First-principles data

Al$_2$BiP (space group No. 122) | r²SCAN | volume: 25.6 Å³/atom
Cr$_2$O$_{13}$P$_4$ (space group No. 14) | r2SCAN+U (remark: the magnetic order is undecided) | largest atomic moment: 2.41 μB | magnetisation: 0.31 T | lead of parallel spins over the best other order: -1 meV per magnetic atom
ZnNiSi2O6 (space group C2/c) | r²SCAN | depth of absorption at 30.4 nm by TDDFT: 16.3 nm | depth of absorption at 58.4 nm by TDDFT: 6.3 nm | reflectance at 30.4 nm by TDDFT: 0.98 % | reflectance at 58.4 nm by TDDFT: 15.5 %
Ba$_4$I$_3$S (space group No. 13) | GGA-PBEsol | shear modulus: 14 GPa | Young's modulus: 36 GPa
AsMgNa (space group No. 129), start: r²SCAN | G₀W₀@r2SCAN | least direct gap by G0W0 from r2SCAN: 2.30 eV | excess of the least direct gap over the band gap by G0W0 from r2SCAN: 0.00 eV
Fe6Ga2B (space group Fm-3m), (211) surface | r²SCAN | surface energy: 1.88 J/m2
HgBeTe2 (mercury beryllium telluride) (space group I-42d) | Boltzmann equation in r2SCAN+rVV10 | share of the lattice thermal conductivity that is tunnelling between modes at 300 K by the Boltzmann equation in r2SCAN: 5.22 % | ratio of the best direction's lattice thermal conductivity to the worst's at 300 K by the Boltzmann equation in r2SCAN: 1.12 | lattice thermal conductivity in its worst direction at 300 K by the Boltzmann equation in r2SCAN: 1.57 W/(m K) | mean width of the phonons, as a share of their frequency, at 300 K by the Boltzmann equation in r2SCAN: 2.41 % | mean lattice thermal conductivity in r2SCAN with dispersion forces at 300 K: 1.7 W/(m K)
Fe$_7$O$_{20}$P$_4$ (space group No. 2), gap: HSE06, wavelength: 589, thickness: 200 | r2SCAN+U with independent particles and HSE06's gap, where absorption reaches 1 per μm | photon energy at which absorption reaches 1 per μm: 1.67 eV
O$_4$TaZr (space group No. 14) | HSE | calculated band gap: 0.00 eV
β-Li$_3$O$_4$P | an optimally tuned hybrid | calculated band gap: 10.28 eV; vs experiment: Li3O4P (Pnma): optical gap = 8.16 eV (single crystal, 293 K, optical absorption edge at K = 100 cm-1)
YHf2Co9 (space group R-3m) | r²SCAN | formation energy: -0.18 eV/atom
AuIn$_2$Y (space group No. 63), spin-orbit: if heavy | the Boltzmann equation for a metal (on r2SCAN's electron-phonon coupling, with PBEsol's spin-orbit correction) | phonon-limited resistivity at 300 K in r2SCAN, with any correction for spin-orbit coupling: 39.80 μΩ cm | phonon-limited resistivity at 300 K along the best direction: 31.12 μΩ cm | ratio of the highest to the lowest resistivity by direction: 1.63 | mean free path of electrons at 300 K in r2SCAN, with any correction for spin-orbit coupling: 6.5 nm | Drude lifetime of the electrons at 300 K in r2SCAN, with any correction for spin-orbit coupling: 8.9 fs | resistivity at 300 K of a square wire 8 nm wide in r2SCAN, with any correction for spin-orbit coupling: 47.5 μΩ cm
Hf$_2$La$_2$O$_7$ pyrochlore | DD-RSH-CAM with spin-orbit coupling | calculated band gap: 7.12 eV; vs experiment: Hf2La2O7 (Fd-3m): band gap = 5.6 eV (film, photoconductivity)
InScTe$_3$ (space group No. 160), temperature: 300 | r2SCAN+rVV10 | lattice thermal conductivity in its best direction at 300 K by the Boltzmann equation in r2SCAN: 5.71 W/(m K) | mean lattice thermal conductivity with one isotope of each element at 300 K by the Boltzmann equation in r2SCAN: 4.33 W/(m K) | share of the heat-carrying phonons' scattering that is by four-phonon collisions at 300 K by the Boltzmann equation in r2SCAN: 11.2 % | free path beyond which half of the heat is carried at 300 K by the Boltzmann equation in r2SCAN: 39.9 nm | lattice thermal conductivity along a at 300 K by the Boltzmann equation in r2SCAN: 5.71 W/(m K) | lattice thermal conductivity along b at 300 K by the Boltzmann equation in r2SCAN: 5.71 W/(m K)
Ba$_2$HfO$_6$Ti (space group No. 225), temperature: 300 | HSE | lattice thermal conductivity in its best direction at 300 K by the Boltzmann equation in HSE06: 6.58 W/(m K) | mean lattice thermal conductivity with one isotope of each element at 300 K by the Boltzmann equation in HSE06: 6.61 W/(m K) | share of the heat-carrying phonons' scattering that is by four-phonon collisions at 300 K by the Boltzmann equation in HSE06: 10.1 % | free path beyond which half of the heat is carried at 300 K by the Boltzmann equation in HSE06: 11.7 nm | lattice thermal conductivity along a at 300 K by the Boltzmann equation in HSE06: 6.58 W/(m K) | lattice thermal conductivity along b at 300 K by the Boltzmann equation in HSE06: 6.58 W/(m K)
AlBCu$_2$S$_4$ (space group No. 82) | r2SCAN's bands fitted to HSE06's (with spin-orbit coupling) | band gap of the bands used, in HSE06 with spin-orbit coupling: 3.02 eV